Calculated properties

formula	symmetry	system	method	remark	result	experimental value
Al4GeO8	C2/m, no. 12	Co-on-Al substitution (6-fold site), site fraction 1/8	PBE	doubtful: it includes the strain energy of another functional's geometry	substitution energy E_sub 5.41 eV	-
Heusler MnFe2Si	-	Cu-on-Mn substitution, site fraction 1/8	PBEsol	-	a-axis length 5.518 Å; average bond length at the dopant site (8 nearest neighbors) 2.428 Å; relative change in volume per atom -0.199 %	-
PbZnSSe	P6_3mc, no. 186	(10-10)-oriented surface, 6.8-Å-thick slab	HSE06@PBE	-	ionization energy 5.91 eV	-
LiPdGa2	Fm-3m, no. 225	neutral vacancy on the Li sublattice, relative to the pure elements, supercell of 32 atoms	PBE	doubtful: it includes the strain energy of another functional's geometry	formation energy 0.39 eV	-
Cs2CdHgCl6	Fm-3m	-	PET-OMat-S (machine-learned potential)	-	maximum zone-centre phonon frequency ω_max of the modelled cell 254.9 cm-1	-
alpha′-Ag3In	Pm-3m, no. 221	Ge-on-In substitution, site fraction 1/8	PBE	-	a-axis length 4.229 Å; average bond length at the dopant site (12 nearest neighbors) 2.968 Å; relative change in volume per atom -0.319 %	-
fcc calcium metal	-	-	MEAM (force field)	-	average volume per atom 43.4 Å^3/atom	volume = 43.93 Å³/atom (298 K, diffraction)
MoPAs	Cm, no. 8	neutral Mo self-interstitial, 36 atoms/cell	PBEsol	-	near-Fermi-level density of states (DOS, window half-width ≈ 0.4 eV) 0.379 states/eV per atom	-
La3LuO4Cl4	I4mm, no. 107	-	r2SCAN	doubtful: it includes the strain energy of another functional's geometry	mixing energy relative to LaOCl and LuOCl in the P4/nmm structure 14.31 meV/atom	-
YIn3N4	Pm-3m	O substituting for N (next to 4 In and 2 Y), 1 in 16	LDA	doubtful	near-Fermi-level density of states (DOS, window half-width ≈ 0.4 eV) 0.049 states/eV per atom	-
GeSi3	Pmm2	P substituting for Si (site 2 of 3), under +1% of biaxial strain in the (100) plane ({110} on the underlying cubic axes), 1 in 24	PBEsol	-	a-axis length 3.849 Å; b-axis lattice constant 3.917 Å; c lattice constant 5.534 Å; average bond length at the dopant site (4 nearest neighbors) 2.353 Å; relative change in volume per atom -0.624 %	-
MnFePdSi	F-43m, no. 216	(110)-oriented surface, 4.1-Å-thick slab	RPBE	doubtful: it includes the strain energy of another functional's geometry	surface energy per unit area 1.38 J m⁻²	-